Formula  Symmetry  Case  Method  Computed min. direct gap [eV]  experiment
β′-molybdic oxide  #14  (001)-plane biaxial strain: +0.5%  LDA  1.178  MoO3 (orthorhombic alpha-MoO3, Pnma): smallest direct gap = 3.2 eV (nanostructure, diffuse reflectance spectroscopy)
aluminum orthovanadate  #119  -  PBE0  2.471  -
Pb2SnZrO6  P4/mmm  at 12 GPa  PBEsol  2.461  -
ordered Ge₀.₂₅Si₀.₇₅  #115  (001)-plane biaxial strain: -1.5%  GW (G₀W₀@PBE)  1.188  -
ScB₃O₆  #5  -  HSE06  6.461  -
6H-zinc(II) sulfide  #186  -  PBEsol  1.902  band gap = 3.84 eV (6H)
ordered Mg₀.₅Zn₀.₅O  #31  (001) plane strained biaxially by +1.6%, remaining dimensions unchanged  PBE  1.738  Mg0.5Zn0.5O (alloy, P63mc): band gap = 4.5 eV (film)
AgNbO3  C2/m  -  HSE06@PBE  2.904  AgNbO3 (Pbcm): band gap = 2.8 eV (polycrystal, UV-vis absorption)
InGa₄AlN₆  #8  uniaxially strained by +2% along [100], zero transverse strain  LDA  1.550  -
ordered SrTi₀.₅Zr₀.₅O₃  #123  -  HSE06  3.971  -
Zn₆S₃SeTe₂  #156  (0001)-plane biaxial strain: -0.8%  HSE06@PBE  1.189  -
titania  #136  lattice parameters set to HfO₂ values  RPBE  1.648  unstrained TiO2 (rutile, P42/mnm): smallest direct gap = 3.2 eV